Calculated properties

Formula	Space group	Theory	Calculated bandgap [eV]	experiment
KTi₄Se₈	No. 166	r2SCAN+rVV10	0.00	-
Ga₂Ti₂O₇	No. 2	DFT (r2SCAN)	3.23	-
Ga₂SiS	No. 122	hybrid DFT (HSE06)	2.08	-
ilmenite-type ZnSiO₃	-	DFT (r2SCAN)	4.72	-
wurtsalt ZnZrN₂	No. 156	hybrid DFT (HSE06)	3.21	-
Bi₄MgTe₇	No. 164	G0W0 with spin-orbit coupling	0.32	-
Zn₂GeS₄	No. 82	DD-RSH-CAM with spin-orbit coupling	3.63	-
Ba₂Hf₇O₁₆	No. 148	hybrid DFT (HSE06)	5.73	-
Y3InS6	Pnnm	hybrid DFT (HSE06)	1.86	-
Sn₂TeS₂	No. 40	hybrid DFT (HSE06)	0.00	-
Ba₃In₂Te₂S₄	No. 44	DFT (r2SCAN)	1.93	-
ZrSe3	P21/m	hybrid DFT (HSE06)	0.69	optical gap = 1.2 eV (ZrSe3 type, optical absorption)
ScInS₃	No. 160	hybrid DFT (HSE06)	2.42	-
K₂Pd₃Se₄	No. 70	hybrid DFT (HSE06)	1.46	-
Ca₂LaFe₂GaO₈	No. 6	hybrid DFT (HSE06)	3.48	-
Y₂CuSe	No. 63	r2SCAN+rVV10	0.00	-
NaAl₅Ti₂O₁₂	No. 55	r2SCANh	4.21	-
SrMg₂(AsO₄)₂	No. 148	DD-r2SCANH with spin-orbit coupling	7.50	-
Ga4SnSb2Te	I-4	r2SCAN+rVV10	0.36	-
Ti6IrGa	Pm-3	DFT (LDA)	0.00	-
CaZn₂N₂	No. 164	DFT (r2SCAN)	1.14	band gap = 1.92 eV (trigonal, isostructural to CaMg2N2, ceramic, 300 K, photoluminescence)
Ga₂Al₄O₉	No. 165	DD-r2SCANH with spin-orbit coupling	8.38	-
YSbSe₃	No. 62	DD-RSH-CAM with spin-orbit coupling	1.43	-
ordered Mg₀.₂Zn₀.₈S	No. 156	hybrid DFT (HSE06)	3.39	-